Ca2LaPd2 [R-3]
functional: DFT (r2SCAN)
V/N: 27.1 Å³ per atom

Li2ZnMo2N4 [P31m]
functional: DFT (r2SCAN)
V/N: 9.9 Å³ per atom

HgTe [P3221]
functional: r2SCAN+D4
V/N: 31.5 Å³ per atom
experimental value: HgTe (F-43m): volume 33.85 Å³/atom (diffraction)

rhombohedral ScIrTe₆ [R3̄]
functional: DFT (r2SCAN)
V/N: 31.1 Å³ per atom

orthorhombic Cd(HCO₂)₂ [Pnnm]
functional: DFT (r2SCAN)
V/N: 11.5 Å³ per atom

trigonal TiTa₂Te₆ [P3̄1m]
functional: r2SCAN+rVV10
V/N: 27.3 Å³ per atom

CoInO3 [R3c], no spin
functional: r2SCAN+U
V/N: 10.2 Å³ per atom

Ho3ScAs4 [Pm-3m]
functional: DFT (r2SCAN)
V/N: 23.3 Å³ per atom

tetragonal Hg₂Cd [I4/mmm]
functional: DFT (r2SCAN)
V/N: 23.8 Å³ per atom

CaCu4Ga [P-6m2]
functional: DFT (r2SCAN)
V/N: 15.3 Å³ per atom

LiPd4H3 [I-4m2]
functional: DFT-PBEsol
V/N: 10.0 Å³ per atom

Sr2P [P-3m1]
functional: DFT (r2SCAN)
V/N: 43.2 Å³ per atom

SrNiSn4 [Cmcm]
functional: DFT-PBE
V/N: 25.2 Å³ per atom

Sc3SnN [Pm-3m]
functional: DFT (r2SCAN)
V/N: 17.6 Å³ per atom

Sc2(SeO3)3·3H2O [R3c]
functional: DFT (r2SCAN)
V/N: 12.2 Å³ per atom
experimental value: volume 12.14 Å³/atom (diffraction)

hexagonal ZrRuSi [P6̄2m]
functional: DFT-PBEsol
V/N: 15.6 Å³ per atom
experimental value: volume 15.78 Å³/atom (diffraction)

cubic Rb₃CuI₄ [I4̄3m], ISPIN = 1
functional: r2SCAN+rVV10
V/N: 39.2 Å³ per atom

Ag4ZnTeO6 [P3112]
functional: hybrid DFT (HSE06)
V/N: 14.3 Å³ per atom

paraguanajuatite (bismuth selenide)
functional: r2SCAN+D3
V/N: 29.1 Å³ per atom
experimental value: volume 28.38 Å³/atom (diffraction)

monoclinic AlNb(CN₂)₄ [P2/c]
functional: r2SCAN+D4
V/N: 13.3 Å³ per atom

rhombohedral TaNS₂F₆ [R3̄]
functional: hybrid DFT (HSE06)
V/N: 19.7 Å³ per atom

Mg2PdH2 [I4/mmm]
functional: DFT (r2SCAN)
V/N: 11.5 Å³ per atom

orthorhombic La₃Po₄ [Cmmm]
functional: DFT (r2SCAN)
V/N: 41.1 Å³ per atom

orthorhombic LiCaVO₄ [Cmcm]
functional: DFT (r2SCAN)
V/N: 12.6 Å³ per atom